{"compound": "GaAl2N3", "space_group": "P3m1, trigonal", "method": "PBE", "bulk elastic modulus [GPa]": 186}
{"compound": "NaBiSSe", "space_group": "R3m", "method": "PBE", "bulk elastic modulus [GPa]": 37}
{"compound": "CsLiS", "space_group": "P63/mmc", "method": "PET-OMAD-S+D3(BJ) (machine-learned potential)", "bulk elastic modulus [GPa]": 28}
{"compound": "fcc iridium", "method": "LDA", "bulk elastic modulus [GPa]": 407, "experimental value": "bulk modulus = 341 GPa (fcc, powder, 300 K, XRD in diamond-anvil cell)"}
{"compound": "Al2NP", "space_group": "R3m, rhombohedral", "method": "LDA", "bulk elastic modulus [GPa]": 115}
{"compound": "YScAlN3", "space_group": "C2/m, monoclinic", "method": "PET-OMAD-S (machine-learned potential)", "bulk elastic modulus [GPa]": 177}
{"compound": "Hf3VO8", "space_group": "Pmmm, orthorhombic", "method": "PET-OMat-S (machine-learned potential)", "bulk elastic modulus [GPa]": 258}
{"compound": "LiAgCl2", "space_group": "Pmn21", "method": "PBE", "bulk elastic modulus [GPa]": 24}
{"compound": "CoAl3", "space_group": "P-6m2, hexagonal", "method": "MEAM (force field)", "bulk elastic modulus [GPa]": 111}
{"compound": "Pt2CoPdSi8", "space_group": "R-3m, rhombohedral", "method": "MACE-MPA-0 (machine-learned potential)", "bulk elastic modulus [GPa]": 147}
{"compound": "MgPdTe4", "space_group": "P21/c", "method": "SevenNet-0 (machine-learned potential)", "bulk elastic modulus [GPa]": 42}
{"compound": "CoPt", "space_group": "Pm-3m", "method": "EAM (force field)", "remark": "doubtful: the cell is unstable against strain in DFT", "bulk elastic modulus [GPa]": 233}